Simulation summary

Crystal & Space group & Case & experiment & Theory & Remark & Result \\
\hline
orthorhombic AgBa2Li3Te4 & Pmc2_1 & - & - & DFT (r2SCAN) & - & density 5.11 g/cm³; cohesive energy 3.46 eV/atom \\
cubic MnTaTe & F-43m & - & - & DD-RSH-CAM with spin-orbit coupling & - & theoretical excess of the least direct gap over the band gap by DD-RSH-CAM 0.44 eV \\
PdHg & P63/mmc & - & PdHg (P4/mmm): volume = 16.91 Å³/atom (diffraction) & r²SCAN, at 300 K with vibrations & - & volume at 300 K with vibrations by r2SCAN 18.58 Å³ per atom \\
Cu2HgSnSe4 & P-42m & - & Cu2HgSnSe4 (tetragonal, I-42m): density = 6.514 g/cm³ (calculated from lattice parameters, X-ray) & r²SCAN+rVV10 & - & density 6.50 g/cm³; energy above competing phases 17 meV/atom; cohesive energy 3.20 eV/atom; states at Fermi level 0.07 per eV per atom \\
monoclinic LaN8Sr3Ti4(001) surface & P2_1/m & - & - & DFT (r2SCAN) & - & work function 2.27 eV \\
hexagonal B4MgSc(10-12) surface & P6/mmm & - & - & DFT (r2SCAN) & - & work function 3.67 eV \\
LiTaSe2 & R-3m & temperature: 300, bands: hse06, carriers: holes, doping: 19 & - & AMSET without the carriers' screening of phonons (r²SCAN's bands fitted to HSE06's, with spin-orbit coupling) & - & mobility of holes at 300 K by AMSET 137 cm²/(V s); mobility of holes at 300 K by AMSET along the second-best axis 145 cm²/(V s); share of polar phonons in the pure crystal's scattering of holes at 300 K 94 %; rate at which polar phonons scatter holes in the pure crystal at 300 K 19.3 per ps; mobility with 10¹⁹ holes per cm³ at 300 K by AMSET 70 cm²/(V s); conductivity with 10¹⁹ holes per cm³ at 300 K by AMSET 113 S/cm \\
Hf4Zr6Co9AuSn2Bi8 & P-4 & temperature: 900, bands: hse06, carriers: electrons, doping: 19 & - & phonons at Γ and the response to a field (r²SCAN) & - & static permittivity, as AMSET was given it 27.9; polar phonon's effective energy 31 meV \\
rhombohedral GeMg13O12 & R-3m & - & - & DFT (PBEsol) & - & density 3.70 g/cm³; energy above competing phases 28 meV/atom; states at Fermi level 0.02 per eV per atom \\
cubic MgPt2Sc & Fm-3m & - & - & DFT (r2SCAN) & - & net magnetic moment 0.00 μB/atom \\
RbKNi4Co2O12 & C2/m & (001) surface, no spin & - & r²SCAN+U & - & surface energy 0.41 J/m2 \\
rhombohedral N3Nb2Sc & R-3m & - & - & DFT (r2SCAN) & - & density 7.03 g/cm³; energy above competing phases 14 meV/atom; cohesive energy 6.89 eV/atom; states at Fermi level 0.02 per eV per atom \\
orthorhombic In3O6Sn(101) surface & Ibca & - & - & DFT (r2SCAN) & - & surface energy 0.66 J/m2 \\
monoclinic O6PbSi2 & C2/c & - & - & r²SCAN+rVV10 & - & volume 12.6 Å³/atom \\
Sr2Cd17 & R-3m & - & - & DFT (r2SCAN) & - & formation energy -0.19 eV/atom \\
cubic AlBBe & F-43m & temperature: 300, grain: 20, mass of: Al, mass: 120.0 & - & Boltzmann equation in r²SCAN+rVV10, with Al's mass set to 120 & without scattering by electrons & mean lattice thermal conductivity at 300 K by the Boltzmann equation in r2SCAN, with one element's mass changed 27.57 W/(m K); lattice thermal conductivity in its best direction at 300 K by the Boltzmann equation in r2SCAN, with one element's mass changed 27.57 W/(m K); lattice thermal conductivity in its worst direction at 300 K by the Boltzmann equation in r2SCAN, with one element's mass changed 27.57 W/(m K); ratio of the best direction's lattice thermal conductivity to the worst's at 300 K by the Boltzmann equation in r2SCAN, with one element's mass changed 1.00; mean lattice thermal conductivity with one isotope of each element at 300 K by the Boltzmann equation in r2SCAN, with one element's mass changed 27.64 W/(m K); lattice thermal conductivity along a at 300 K by the Boltzmann equation in r2SCAN, with one element's mass changed 27.57 W/(m K) \\
rhombohedral Bi3Se4(0001) surface & R-3m & - & - & r²SCAN+D4 & - & work function 4.63 eV \\
rhombohedral FeO6Pb2Ta & R3 & - & - & r²SCAN+U & with spin-orbit coupling & energy above competing phases 46 meV/atom \\
tetragonal Ca2H2Te(103) surface & I4/mmm & - & - & DFT (r2SCAN) & - & surface energy 0.48 J/m2 \\
orthorhombic Sb2Te3 & Pnma & carriers: electrons & - & HSE06 with spin-orbit coupling where it matters, over all directions & - & mean electron effective mass 0.30 m_e \\
monoclinic La3Mn4Sn4Sr & Pm & - & - & DFT (r2SCAN) & - & volume 26.4 Å³/atom \\
hexagonal ScZr2 & P6/mmm & - & - & DFT (PBEsol) & - & shear modulus 53 GPa; Young's modulus 131 GPa \\
triclinic HgRe4Se8W2 & P-1 & - & - & hybrid DFT (HSE06) & - & net magnetic moment 0.00 μB/atom \\
hexagonal B3Be2N7 & P-62m & - & - & hybrid DFT (HSE06) & - & theoretical least direct gap 2.23 eV \\